Calculated properties

ScZrSi$_2$Bi$_2$ (space group P4mm) by PET-MAD-S 1.6 (machine-learned potential) → volume 21.9 Å³/atom
BeInAlTeSe3 (space group P1) by HSE06 hybrid DFT (remark: doubtful: it includes the strain energy of another functional's geometry) → energy of mixing from BeInAlSe4 and BeInAlTe4 in the I-4 structure 11.44 meV/atom
ordered RbMgAs$_{0.5}$Sb$_{0.5}$ (space group P4mm) by r2SCAN meta-GGA (remark: without LO-TO splitting) → highest zone-center phonon frequency 276 cm-1
AuInSb$_2$ (space group P4mm) by DFT (PBEsol) (remark: doubtful) → mean Fermi velocity 9.042 10⁵ m/s
Ta$_2$WSnS$_8$ (space group P3m1) by r2SCAN+rVV10 (remark: without LO-TO splitting) → highest zone-center phonon frequency 414 cm-1
InGa$_3$Al$_2$Sb$_6$ (space group Pmm2) by PET-OMAD-S+D3(BJ) (machine-learned potential) (remark: without LO-TO splitting) → highest zone-center phonon frequency 333 cm-1
TiTa2AlC2 (space group P63/mmc) by r2SCAN meta-GGA → resistivity from phonons at 300 K (in the basal plane) 15.51 μΩ cm, resistivity from phonons at 300 K (along c) 51.58 μΩ cm, electron-phonon coupling constant λ 0.285, electrons' mean free path at 300 K 9.855 nm
kotulskite (PdTe) (space group P6$_3$/mmc), -0.5% biaxial strain in the (0001) plane by TPSS → density of states within about 0.2 eV of the Fermi level 0.517 states/eV per atom, mean Fermi velocity 5.790 10⁵ m/s, energy relative to the unstrained cell 0.584 meV/atom, mean in-plane stress, positive in tension -0.810 GPa
ordered Mg$_{0.5}$Cd$_{0.5}$Se (space group P$\bar{4}$m2), +1.5% biaxial strain in the (100) plane by DFT-LDA → energy relative to the unstrained cell 2.771 meV/atom, mean in-plane stress, positive in tension 1.198 GPa
ZnAgIn$_2$Al$_6$ (space group Amm2) by PET-MAD-S 1.6 (machine-learned potential) → volume 19.3 Å³/atom
Zr$_2$ZnN (space group P6$_3$/mmc) by r2SCAN meta-GGA → volume 16.3 Å³/atom
ordered Ba$_{2.5}$Ca$_{0.5}$SiO (space group Imm2) by DFT (PBEsol) → highest zone-centre vibration of the computed cell 322.0 cm⁻¹
AgAlTe2 (space group R-3m) by TASK → mean electron effective mass 0.32 m_e
ScNbW$_4$ (space group F$\bar{4}$3m), on the lattice of ScZrW4 by r2SCAN meta-GGA → electron-phonon coupling constant λ 0.209, electrons' mean free path at 300 K 16.77 nm
ordered Cd$_{0.6}$Hg$_{0.4}$S$_{0.2}$Se$_{0.8}$ (space group R3m) by HISS → mean electron effective mass 0.09 m_e
AuPAs (space group P3m1) by HSE06 hybrid DFT → density of states within about 0.2 eV of the Fermi level 0.374 states/eV per atom, elastic constant C11 143.6 GPa, elastic constant C12 83.16 GPa, elastic constant C13 82.99 GPa, elastic constant C33 139.2 GPa, elastic constant C44 -17.34 GPa
Al$_3$B$_2$As$_5$ (space group Imm2) by DFT (PBEsol) → volume 18.8 Å³/atom
Ba$_4$PI$_4$Br (space group C2/m) by r2SCAN meta-GGA → lowest optical phonon at the zone centre (negative if imaginary) 18.50 cm⁻¹, mean electronic relative permittivity 3.775, long-wavelength refractive index (mean over directions) 1.943
Li$_2$CdI$_4$ (space group P$\bar{4}$2m), +2.4% biaxial strain in the (001) plane, other dimensions held by DFT-LDA → static dielectric constant 5.9
V$_6$Mo$_3$ZnSn$_2$ (space group Immm) by DFT (PBEsol) (remark: without LO-TO splitting) → highest zone-center phonon frequency 275 cm-1
InGa$_3$BSb$_5$ (space group R3m) by r2SCAN meta-GGA → volume 27.9 Å³/atom
Ca$_3$SiO (space group Imma) by ωB97X → theoretical band gap 4.07 eV; vs measured: band gap 0.87 eV (powder, diffuse reflectance)
W$_4$MoC$_4$ (space group I4/m) by PET-MAD-S 1.6 (machine-learned potential) → formation energy 0.08 eV/atom
ordered Hf$_{0.5}$Zr$_{2.5}$Rh$_2$Cu (space group I4mm) by r2SCAN meta-GGA → volume 17.4 Å³/atom
MgYScCo2 (space group I-4m2) by mBEEF → density of states within about 0.2 eV of the Fermi level 0.552 states/eV per atom
CaMg$_2$Pt$_3$ (space group P4/mmm) by HSE06 hybrid DFT → theoretical band gap 0.00 eV
3R-MoS$_2$ (space group R3m), +3% uniaxial strain along [11-20] by GFN1-xTB (tight binding) (remark: doubtful: it relaxed to a cell whose proportions differ from the given one's by over 8%; without LO-TO splitting) → highest zone-center phonon frequency 396 cm-1; vs measured: unstrained MoS2 (P63/mmc): highest zone-centre phonon 470 cm⁻¹ (300 K, infrared reflectivity)
Rh4Sn3Pb5 (space group P-43m), +2.4% uniaxial strain along [110], other dimensions held by SevenNet-l3i5 (machine-learned potential) → energy relative to the unstrained cell 3.932 meV/atom, uniaxial stress, positive in tension 2.137 GPa
YScCu$_2$O$_2$Se$_2$ (space group P4mm) by HSE06 hybrid DFT → theoretical smallest direct gap 2.318 eV
ordered Ba$_{0.6}$Sr$_{0.2}$Ca$_{0.2}$O (space group Cm) by DFT (PBEsol) → formation energy -2.67 eV/atom
NaInSnF$_6$ (space group P312), +1% biaxial strain in the (0001) plane, other dimensions held by SevenNet-0 (machine-learned potential) (remark: without LO-TO splitting) → highest zone-center phonon frequency 512 cm-1
LuPdCuSn (space group F-43m), on the lattice of ScPdCuSn by HSE06 hybrid DFT → density of states within about 0.2 eV of the Fermi level 0.228 states/eV per atom, mean Fermi velocity 7.704 10⁵ m/s